Computed values

r²SCAN gives Mg3Zr2O7 [Cmc21] a calculated density of 4.480 g cm⁻³, an avg. NN distance r_NN of 2.015 angstrom, an a of 18.67 angstrom, a cell parameter along the b axis of 5.361 angstrom, a unit cell dimension c of 5.441 angstrom and an average distance from the Zr site to its 6 nearest neighbors of 2.107 angstrom. DFT-LDA gives Hg₄ICl₇ [Pm] a calculated density of 6.316 g cm⁻³, an avg. NN distance r_NN of 2.509 angstrom, a cell parameter along the b axis of 3.806 angstrom, a unit cell dimension c of 9.752 angstrom and a ∠(a, c) of the conventional cell of 93.17 degrees. GGA-PBE gives intermetallic RuCoNiAl₆ [P3m1] a calculated density of 4.455 g cm⁻³, an avg. NN distance r_NN of 2.460 angstrom, an a of 4.052 angstrom, a unit cell dimension c of 9.975 angstrom and a d_avg (Al site to first-shell neighbours) of 2.686 angstrom. GGA-PBEsol predicts that IrCuAl [Fmmm] has a calculated density of 11.51 g cm⁻³, an avg. NN distance r_NN of 2.464 angstrom, an a of 4.739 angstrom, a cell parameter along the b axis of 7.410 angstrom, a unit cell dimension c of 9.294 angstrom and a d_avg (Ir site to first-shell neighbours) of 2.583 angstrom. GGA-PBE gives HfZrO4 [I41/a] a calculated density of 8.112 g cm⁻³, an avg. NN distance r_NN of 2.067 angstrom, an a of 5.104 angstrom and a unit cell dimension c of 10.49 angstrom. DFT-LDA predicts that mercurous oxide [Pn-3m] has a calculated density of 10.59 g cm⁻³, an avg. NN distance r_NN of 2.198 angstrom, an a of 5.077 angstrom and an average distance from the Hg site to its 2 nearest neighbors of 2.198 angstrom. rev-vdW-DF2 gives Pb2ScNbO6 [Pmm2] a calculated density of 7.764 g cm⁻³, an avg. NN distance r_NN of 2.053 angstrom, an a of 4.031 angstrom, a cell parameter along the b axis of 8.110 angstrom, a unit cell dimension c of 4.241 angstrom and an average distance from the Sc site to its 5 nearest neighbors of 2.073 angstrom. GGA-PBEsol predicts that L10 iron platinum has a calculated density of 15.55 g cm⁻³, an avg. NN distance r_NN of 2.657 angstrom, an a of 2.683 angstrom, a unit cell dimension c of 3.720 angstrom and a shortest distance between platinum and a neighbouring atom of 2.657 angstrom. When it is measured, a = 2.722, c = 3.7 Å. When FePt (tetraferroplatinum, tetragonal, P4/mmm) is measured, the density is 15.16 g/cm³. GGA-PBE predicts that barium mercury tin sulfide (Ba₄HgSnS₆) [P-3m1] has a calculated density of 4.943 g cm⁻³, an avg. NN distance r_NN of 3.066 angstrom, an a of 4.431 angstrom, a unit cell dimension c of 20.96 angstrom and an average distance from the Ba site to its 6 nearest neighbors of 3.166 angstrom. GGA-PBEsol gives pyrochlore Y₂Mn₂O₇ (under biaxial strain of -0.75% in the (001) plane) a calculated density of 5.599 g cm⁻³, an avg. NN distance r_NN of 1.961 angstrom, a minimum first-shell distance around Y of 2.127 angstrom, a maximum first-shell bond length around yttrium of 2.127 angstrom and a perpendicular strain ε_⊥ along the (001) normal of 0.594 %. r²SCAN predicts that In4P2BiSb [R3m] has a calculated density of 5.705 g cm⁻³, an avg. NN distance r_NN of 2.643 angstrom, an a of 4.429 angstrom, a unit cell dimension c of 43.80 angstrom and an average distance from the Bi site to its 4 nearest neighbors of 2.854 angstrom. DFT-LDA predicts that iron carbide (Fe₄C) [Pm-3m] (ferromagnetic order) has a calculated density of 7.888 g cm⁻³. GGA-PBE gives lanthanum germanide (La₅Ge₃) [P6₃/mcm] a calculated density of 6.177 g cm⁻³, an avg. NN distance r_NN of 3.149 angstrom, an a of 9.034 angstrom, a unit cell dimension c of 6.941 angstrom and an average distance from the Ge site to its 11 nearest neighbors of 3.450 angstrom. In experiments on it, a = 8.941, c = 6.878 Å. GGA-PBEsol gives LaNiO3 [Pm-3m] a calculated density of 7.521 g cm⁻³, an avg. NN distance r_NN of 2.049 angstrom, an a of 3.785 angstrom and an average distance from the Ni site to its 6 nearest neighbors of 1.892 angstrom. In the lab, LaNiO3 (rhombohedral, R-3c) shows a density of 7.219 g/cm³. GGA-PBE predicts that Zn2SSe [R-3m] has a calculated density of 5.607 g cm⁻³, an avg. NN distance r_NN of 2.595 angstrom, an a of 3.690 angstrom, a unit cell dimension c of 18.22 angstrom and an average distance from the Zn site to its 6 nearest neighbors of 2.617 angstrom. GGA-PBEsol predicts that indium aluminum nitride (InAl₅N₆) [P3m1] has a calculated density of 4.102 g cm⁻³, an avg. NN distance r_NN of 1.904 angstrom, an a of 3.160 angstrom, a unit cell dimension c of 15.63 angstrom and an average distance from the In site to its 4 nearest neighbors of 2.091 angstrom. GGA-PBEsol gives L12 Pd3Fe [Pm-3m] (+2.4% biaxial strain in the (001) plane) a calculated density of 10.95 g cm⁻³, an avg. NN distance r_NN of 2.697 angstrom, a minimum first-shell distance around Pd of 2.697 angstrom, a maximum first-shell bond length around palladium of 2.770 angstrom and a perpendicular strain ε_⊥ along the (001) normal of -3.065 %. GGA-PBE gives B1 indium(III) nitride a calculated density of 8.182 g cm⁻³, an avg. NN distance r_NN of 2.356 angstrom, an a of 4.711 angstrom and a shortest distance between indium and a neighbouring atom of 2.356 angstrom. In experiments on InN (wurtzite, P63mc), the density is 6.88 g/cm³ (300 K). GGA-PBEsol predicts that ruthenium nickel silicide (Ru₃NiSi₈) [Cmmm] has a calculated density of 5.657 g cm⁻³, an avg. NN distance r_NN of 2.365 angstrom and an average distance from the Ru site to its 8 nearest neighbors of 2.435 angstrom. GGA-PBEsol gives AlB3N2As2 [R3m] a calculated density of 4.497 g cm⁻³, an avg. NN distance r_NN of 1.841 angstrom, an a of 3.148 angstrom, a unit cell dimension c of 30.62 angstrom and an average distance from the Al site to its 4 nearest neighbors of 1.908 angstrom. r²SCAN gives barium zirconium hafnium oxide (Ba₃ZrHf₂O₉) [P4/mmm] a calculated density of 7.623 g cm⁻³, an avg. NN distance r_NN of 2.256 angstrom, an a of 4.177 angstrom, a unit cell dimension c of 12.54 angstrom and an average distance from the Hf site to its 6 nearest neighbors of 2.085 angstrom. GGA-PBEsol gives titanium niobium chromium carbide (TiNbCr₂C₂) [P4mm] a calculated density of 6.769 g cm⁻³, an avg. NN distance r_NN of 1.996 angstrom, an a of 3.061 angstrom, a unit cell dimension c of 7.038 angstrom and an average distance from the Nb site to its 5 nearest neighbors of 2.161 angstrom. GGA-PBEsol gives titania [P3₂21] a calculated density of 2.244 g cm⁻³, an avg. NN distance r_NN of 1.808 angstrom, an a of 5.712 angstrom, a unit cell dimension c of 6.273 angstrom and an average distance from the Ti site to its 4 nearest neighbors of 1.808 angstrom. Experiment gives TiO2 (rutile, P42/mnm) a density of 4.26 g/cm³ (white pigment). GGA-PBEsol predicts that tetragonal IrV has a calculated density of 14.99 g cm⁻³, an avg. NN distance r_NN of 2.647 angstrom, an a of 2.722 angstrom, a unit cell dimension c of 3.634 angstrom and an average distance from the V site to its 12 nearest neighbors of 2.672 angstrom. When it is measured, a = 2.74, c = 3.68 Å (tetragonally distorted CsCl type).